r2SCAN+rVV10 predicts that CaF2 [Fm-3m] has a V/N of 13 Å³/atom. In experiments on it, the volume is 13.50 Å³/atom (100 K, diffraction).
r2SCAN predicts that Al2LuNi [Cmcm] has a V/N of 17 Å³/atom.
LAK predicts that fluorite-type O2Sn has a V/N of 11 Å³/atom. Measurements on O2Sn (P42/mnm) find a volume of 11.91 Å³/atom (diffraction).
PBEsol gives ordered RhAl0.5In0.5 [R-3m] (2/2 SL) a V/N of 15 Å³/atom.
r2SCAN predicts that In2Ga2AsPSb2 [P2] (2 + 2 superlattice) has a V/N of 28 Å³/atom.
r2SCAN predicts that CHfNTi [C2/m] has a V/N of 11 Å³/atom.
HSE06 gives Ni3Pd3Cd2 [P-6m2] (1 + 1 superlattice) a V/N of 15 Å³/atom.
PET-OMAD-S+D3(BJ) (machine-learned potential) predicts that CaMgP4Pb2 [I-4] (1/1 SL) has a V/N of 27 Å³/atom.
PET-MAD-S 1.6 (machine-learned potential) gives PbS2 [I4/mcm] a V/N of 24 Å³/atom.
MS-PBEl predicts that EuO2Rb [R-3m] has a V/N of 18 Å³/atom. Experiment gives EuO2Rb (R-3m) a volume of 17.98 Å³/atom (diffraction).
PET-MAD-S 1.6 (machine-learned potential) predicts that HfAuGeSi [P4/nmm] has a V/N of 17 Å³/atom.
Stillinger-Weber (force field) predicts that 4H-SeZn has a V/N of 23 Å³/atom. In the lab, SeZn (F-43m) shows a volume of 22.55 Å³/atom (diffraction).
PBEsol gives Ti2Au [I4/mmm] a V/N of 17 Å³/atom.
r2SCAN+rVV10 gives Cd3Hg3S4Se2 [P1] (1/1 SL) a V/N of 27 Å³/atom.
r2SCAN gives TaTiRu2 [Pmma] (1 + 1 superlattice) a V/N of 15 Å³/atom.
PBEsol gives Ga2LaPt2 [P4/nmm] a V/N of 19 Å³/atom.
PBEsol gives ordered Sr0.5Ca0.5MoO4 [I-4] (1/1 SL) a V/N of 14 Å³/atom.
HSE06 gives BiNb2O8Sb [Cm] (1/1 SL) a V/N of 14 Å³/atom.
r2SCAN predicts that CaGeNi2Si [P4/nmm] has a V/N of 16 Å³/atom.
HSE06 predicts that Ge2NZr6 [P-31m] has a V/N of 20 Å³/atom.
PBEsol gives AsNbP [P2/m] (1/1 SL) a V/N of 17 Å³/atom.
PET-OMat-S (machine-learned potential) predicts that CaGa7MgSr [P-4m2] (2/2 SL) has a V/N of 22 Å³/atom.
PET-OMat-S (machine-learned potential) gives ordered Cu2GeTe0.5S0.5Se2 [Cm] (1/1 SL) a V/N of 22 Å³/atom.
PET-OMAD-S (machine-learned potential) predicts that ordered MgAgAs0.5P0.5 [P4/nmm] (4/4 SL) has a V/N of 18 Å³/atom.